Computed values

SiGe (space group P3m1), +2% (10-10) biaxial strain, out-of-plane dimension fixed by r2SCAN meta-GGA -> harmonic mean of the directional hole effective masses 0.124 m0, energy relative to the unstrained structure 10.89 meV per atom, average in-plane stress (tensile positive) 3.901 GPa
CdPtAgGa (space group F-43m) by DFT (PBEsol) -> calculated density 12.25 g/cm³, ⟨d_NN⟩ 2.775 angstrom, lattice constant a 6.408 angstrom, average distance from the Cd site to its 8 nearest neighbors 2.775 angstrom
RuCo2NiSi8 (space group Cmmm), biaxially strained by +1% in the (001) plane by DFT (PBEsol) -> lattice constant a 7.688 angstrom, lattice constant b 11.11 angstrom, c lattice constant 3.752 angstrom, calculated density 5.205 g/cm³, ⟨d_NN⟩ 2.324 angstrom, minimum first-shell coordination distance d_min of Co 2.298 angstrom
MgSnO2 (space group P4mm), at 2 GPa by DFT-LDA -> theoretical minimum direct band gap 1.819 eV
WMoS2Se2 (space group P3m1), at a pressure of 1.5 GPa by PET-MAD-S 1.6+D3(BJ) (machine-learned potential) -> average volume per atom 18.6 Å³ per atom
Y3NiAlS7 (space group P6_3), moments aligned ferromagnetically by DFT-LDA -> maximum local spin moment 1.118 μB
cubic STO (space group Pm-3m), uniaxial strain ∥ [111]: -0.8% by PET-OMAD-S (machine-learned potential) -> average volume per atom 11.7 Å³ per atom; vs experiment: unstrained SrTiO3 (Pm-3m): volume 11.91 Å³/atom (diffraction)
CuAu-ordered silver indium selenide, biaxially strained by -1.5% in the (110) plane by DFT (PBEsol) (remark: without LO-TO splitting) -> highest-frequency Γ mode without LO–TO splitting 204 cm-1; vs experiment: unstrained AgInSe2 (I-42d): highest zone-centre phonon 219 cm⁻¹ (single crystal, polarised far-infrared reflectivity at room temperature)
Ag9Pd5 (space group P3m1) by DFT (PBEsol) (remark: doubtful) -> electronic density of states near the Fermi level (within about 0.4 eV) 0.613 states/eV per atom
GeO2 (space group C2/c) by DFT-LDA -> average volume per atom 14.3 Å³ per atom; vs experiment: GeO2 (P42/mnm): volume 9.26 Å³/atom (diffraction)
Na3HI2 (space group P4/mmm) by DFT-LDA (remark: doubtful) -> average electron effective mass 0.62 m0
TiSn2SSe5 (space group P3m1), uniaxial strain ∥ [11-20]: +3% by DFT-LDA -> average volume per atom 22.9 Å³ per atom
GaAl3O6 (space group Pm) by DFT (PBEsol) -> lattice constant a 4.682 angstrom, lattice constant b 3.031 angstrom, c lattice constant 9.771 angstrom, calculated density 2.954 g/cm³, ⟨d_NN⟩ 1.735 angstrom, angle between the a and c axes of the conventional cell 90.27 deg
cesium hexabromoselenate (Cs2SeBr6) (space group Fm-3m) by r²SCAN+D3(BJ)-ATM (remark: without LO-TO splitting) -> highest-frequency Γ mode without LO–TO splitting 212 cm-1
VTaC2 (space group R-3m), +1% (0001) biaxial strain, out-of-plane dimension fixed by optB86b-vdW -> theoretical band gap 0.00 eV
Hf2TiNbN4 (space group Pmn21), +2% biaxial strain in the (001) plane, other dimensions held by DFT (PBE) -> ⟨d_NN⟩ 2.217 angstrom, minimum first-shell coordination distance d_min of Ti 2.203 angstrom, first-shell Ti bond distance (max.) 2.287 angstrom
InFeO3 (space group Pm-3m), keeping the LaFeO3 lattice by DFT (PBE) -> electronic density of states near the Fermi level (within about 0.2 eV) 0.474 states/eV per atom, degree of spin polarisation around E_F -43.64 %, maximum local spin moment 2.623 μB
MnFeNi2 (space group Pmmm), -1.5% biaxial strain in the (010) plane by DFT (PBEsol) -> first-shell Fe bond distance (max.) 2.481 angstrom, relative change in the (010) interplanar spacing 1.487 %
CsRbSnF6 (space group P3m1) by SevenNet-l3i5 (machine-learned potential) -> formation energy from the elements -2.80 eV/atom
TlGaPAs (space group Pmm2), uniaxial strain ∥ [001]: +2% by DFT-LDA -> theoretical band gap 0.00 eV
HfSi4C5 (space group P3m1) by DFT-LDA -> theoretical band gap 1.01 eV
lithium nickel oxide (LiNiO2) (space group Fddd) by DFT (PBEsol) -> calculated density 4.902 g/cm³, ⟨d_NN⟩ 1.934 angstrom, lattice constant a 7.905 angstrom, lattice constant b 7.914 angstrom, c lattice constant 8.459 angstrom, average distance from the Ni site to its 4 nearest neighbors 1.891 angstrom; vs experiment: LiNiO2 (layered, R-3m): density 4.8 g/cm³ (theoretical (crystallographic) density)
TiTa2NbC4 (space group R3m) by rev-vdW-DF2 -> electronic density of states near the Fermi level (within about 0.2 eV) 0.311 states/eV per atom
ReSSe, sheet by DFT (PBE) -> electronic density of states near the Fermi level (within about 0.2 eV) 0.701 states/eV per atom, mean 2D Young's modulus 86.17 N/m
WNbO4 (space group Cmmm), +4.5% (001) biaxial strain, out-of-plane dimension fixed by DFT (PBEsol) -> ⟨d_NN⟩ 2.056 angstrom, minimum first-shell coordination distance d_min of O 2.029 angstrom, first-shell O bond distance (max.) 2.146 angstrom
WP2 (space group C2/m), +1% biaxial strain in the (010) plane by DFT (PBEsol) -> average volume per atom 14.7 Å³ per atom; vs experiment: unstrained WP2 (C2/m): volume 14.60 Å³/atom (diffraction)
CdZnO2 (space group P-4m2) by DFT (PBE) -> formation energy from the elements -1.17 eV/atom
BaSrHf2O6 (space group P4/mmm), uniaxial strain ∥ [001]: -1% by SCAN -> average electron effective mass 0.48 m0
TaNb2CN2 (space group P3m1), biaxially strained by +1.5% in the (0001) plane by MACE-MPA-0 (machine-learned potential) -> energy relative to the unstrained structure 10.22 meV per atom, average in-plane stress (tensile positive) 9.482 GPa
Sc2InAlO6 (space group P-6m2) by r2SCAN meta-GGA -> lattice constant a 3.387 angstrom, c lattice constant 11.77 angstrom, calculated density 4.654 g/cm³, ⟨d_NN⟩ 1.998 angstrom
Fe2Co7Pd (space group P3m1) by PET-OMat-S (machine-learned potential) -> formation energy from the elements 0.07 eV/atom
Ti2TaNbB8 (space group Pmmm), biaxially strained by -1.5% in the (100) plane by DFT (PBEsol) -> theoretical band gap 0.00 eV